Simulation summary

[DFT (r2SCAN)] Co4CuSc5 [P4/mmm] (remark: doubtful: the cells may be in different spin or electronic states, so their differences needn't come from the stated change): density of states N(E) averaged over approximately EF ± 0.2 eV = 0.439 states/eV per atom
[PET-OMat-S (machine-learned potential)] Be2S3Se2Zn3 [R3m] (remark: without LO-TO splitting): highest Γ-point phonon frequency = 582 1/cm
[DFT-PBEsol] ZrMnPt [P4/nmm] (remark: not the ground state): bulk modulus = 127 GPa
[HISS+SOC] chalcopyrite silver indium telluride: calculated band gap Eg = 1.01 eV [lab value: band gap = 0.96 eV (chalcopyrite)]
[DFT-PBEsol] CrTi4 [I4/m], (001) plane strained biaxially by +3%: (001) out-of-plane strain = -2.126 %
[DFT-PBEsol] Ni4PdZn5 [P4/mmm]: lowest zone-centre optic mode frequency (negative when imaginary) = 69.40 1/cm, ρab (phonon-limited, 300 K) = 5.131 μΩ·cm, c-axis resistivity due to electron-phonon scattering at room temperature = 3.432 μΩ·cm, electron-phonon coupling parameter = 0.140, electron mean free path λ (300 K) = 26.22 nm
[hybrid DFT (HSE06)] CdMgTe6Zn4 [P3m1]: calculated minimum direct band gap = 1.885 eV
[PET-MAD-S 1.6 (machine-learned potential)] CsRbSe [F-43m]: arithmetic mean of the Voigt and Reuss shear moduli = 5.14 GPa, isotropic Young's modulus in the Voigt–Reuss–Hill (VRH) scheme = 13.69 GPa, second-order elastic constant C11 = 23.70 GPa, second-order elastic constant C12 = 8.53 GPa, second-order elastic constant C44 = 3.94 GPa, Poisson's ratio νH in the Hill approximation = 0.332
[optB88-vdW] rhombohedral barium bismuthate, -0.8% [0001] uniaxial strain: volume per atom = 17.3 Å³/atom [lab value: unstrained BaBiO3 (R-3): volume = 16.52 Å³/atom (diffraction)]
[MACE-MPA-0 (machine-learned potential)] Al4GaPSb4 [R3m]: second-order elastic constant C44 = 23.72 GPa, Poisson's ratio νH in the Hill approximation = 0.300, empirical Vickers hardness estimate = 3.978 GPa, longitudinal sound velocity vl (polycrystalline) = 4.708 km/s, transverse sound velocity vt of the polycrystalline aggregate = 2.518 km/s, elastic-constant Debye temperature TD = 276.4 K
[DFT-PBEsol] Cs5CuO2Te [P4/mmm]: calculated band gap Eg = 0.75 eV
[AM05] Nb3In [P63/mmc]: volume per atom = 18.5 Å³/atom [lab value: Nb3In (Pm-3n): volume = 18.64 Å³/atom (diffraction)]
[r2SCAN+D3(BJ)] Hf2S3Se3Ti [P1]: volumetric mass density = 5.971 g/cm3, ⟨dNN⟩ = 2.508 Å, cell length a = 6.265 Å, cell length b = 6.273 Å, c-axis length = 7.000 Å, mean bond length at the Se site for 3-fold coordination = 2.631 Å
[DFT-PBEsol] B2GeO6Pb [R-3]: second-order elastic constant C13 = 91.32 GPa, second-order elastic constant C33 = 133.3 GPa, second-order elastic constant C44 = 42.04 GPa, Poisson's ratio νH in the Hill approximation = 0.310, longitudinal sound velocity vl (polycrystalline) = 5.891 km/s, transverse sound velocity vt of the polycrystalline aggregate = 3.094 km/s
[PET-OMat-S (machine-learned potential)] Mo2NiTi3 [P4/mmm] (remark: without LO-TO splitting): highest Γ-point phonon frequency = 262 1/cm
[DFT (r2SCAN)] H4SY2 [R-3m]: volumetric mass density = 4.263 g/cm3, ⟨dNN⟩ = 2.273 Å, cell length a = 3.718 Å, c-axis length = 20.88 Å, average distance from the Y site to its 7 nearest neighbors = 2.256 Å